{"formula": "TaScO₄", "sg": "No. 65", "case": "-2.4% isotropic strain within the (001) plane", "xc": "PBE0", "calculated band gap [eV]": 4.9}
{"formula": "TiSi₂C₃", "sg": "No. 156", "xc": "rVV10", "calculated band gap [eV]": 0.0}
{"formula": "delafossite CuAlO2", "sg": "R-3m", "xc": "PBE+U", "calculated band gap [eV]": 2.5}
{"formula": "hexagonal Ge2Sb2Te5", "sg": "P-3m1", "observed": "optical gap = 0.5 eV (hexagonal)", "xc": "HSE06", "calculated band gap [eV]": 0.4}
{"formula": "AlGaO₃", "sg": "No. 161", "observed": "AlGaO3 (alloy, R-3c): band gap = 6.45 eV (film, XPS energy-loss onset)", "xc": "PBE", "calculated band gap [eV]": 3.6}
{"formula": "MoWO₆", "sg": "No. 99", "case": "pressure: 1.5 GPa", "xc": "PBE0@PBE", "calculated band gap [eV]": 2.4}
{"formula": "ZrSnS2Se2", "sg": "P3m1", "xc": "PBE+D3(BJ)", "calculated band gap [eV]": 0.5}
{"formula": "SiGe", "sg": "Cm", "case": "+3% biaxial strain in the (001) plane, other dimensions held", "observed": "Si0.5Ge0.5 (alloy, amorphous): optical gap = 1.45 eV (film, hydrogenated a-Si,Ge:H, about 50 at.% Ge, glow discharge, Tauc plot)", "xc": "HSE06", "calculated band gap [eV]": 0.7}
{"formula": "Cd2SSe", "sg": "P-4m2", "case": "+4.5% biaxial strain in the (001) plane", "xc": "GW (G0W0@LDA)", "calculated band gap [eV]": 1.3}
{"formula": "BaSnF4", "sg": "P4/nmm", "xc": "HSE06@PBE", "calculated band gap [eV]": 4.4}
{"formula": "NiPt₂Si₆", "sg": "No. 71", "xc": "PBEsol", "calculated band gap [eV]": 0.0}
{"formula": "MoW₂O₉", "sg": "No. 65", "case": "under +1.12% shear between [010] and [100]", "xc": "PBE0@PBE", "calculated band gap [eV]": 2.5}
{"formula": "SnCu₃", "sg": "No. 194", "observed": "SnCu3 (phase not stated): band gap = 0 eV (a metal, no gap)", "xc": "LDA", "calculated band gap [eV]": 0.0}
{"formula": "SnHfS₂Se₂", "sg": "No. 156", "case": "+1% isotropic strain within the (0001) plane", "xc": "GW (G0W0@PBE)", "calculated band gap [eV]": 0.9}
{"formula": "MnMg₃Te₄", "sg": "No. 115", "case": "(001)-plane biaxial strain: +2.25%, cell clamped out of plane", "xc": "PBE", "calculated band gap [eV]": 1.8}
{"formula": "CuAu-ordered InAgSe₂", "case": "-1.5% isotropic strain within the (110) plane", "observed": "unstrained InAgSe2 (chalcopyrite, I-42d): band gap = 1.2 eV (298 K)", "xc": "PBEsol", "calculated band gap [eV]": 0.0}
{"formula": "Au₄N₃Br₂Cl", "sg": "No. 5", "case": "uniaxial ε_[100] = +3%, ε⊥ = 0", "xc": "r2SCAN", "calculated band gap [eV]": 0.0}
{"formula": "As3N5", "sg": "Imm2", "case": "+1.2% biaxial strain in the (100) plane", "xc": "PBEsol", "calculated band gap [eV]": 1.0}
{"formula": "Sc2AgSn", "sg": "F-43m", "case": "on the lattice of Li2AgSn", "xc": "PBEsol", "calculated band gap [eV]": 0.0}
{"formula": "Al₂GaSb₃", "sg": "No. 119", "case": "-0.5% axial strain in the [001] direction", "xc": "PBEsol", "calculated band gap [eV]": 0.6}
{"formula": "Ti₂HfPb₃O₉", "sg": "No. 65", "xc": "PBEsol0", "calculated band gap [eV]": 4.0}
{"formula": "Zr₃N₂", "sg": "No. 167", "xc": "PBE", "calculated band gap [eV]": 0.0}
{"formula": "α-Li₃N", "case": "+0.5% isotropic strain within the (0001) plane", "observed": "unstrained Li3N (P6/mmm): band gap = 2.2 eV (300 K)", "xc": "revPBE", "calculated band gap [eV]": 1.1}
{"formula": "GaInScN₃", "sg": "No. 156", "xc": "HSE06", "calculated band gap [eV]": 2.9}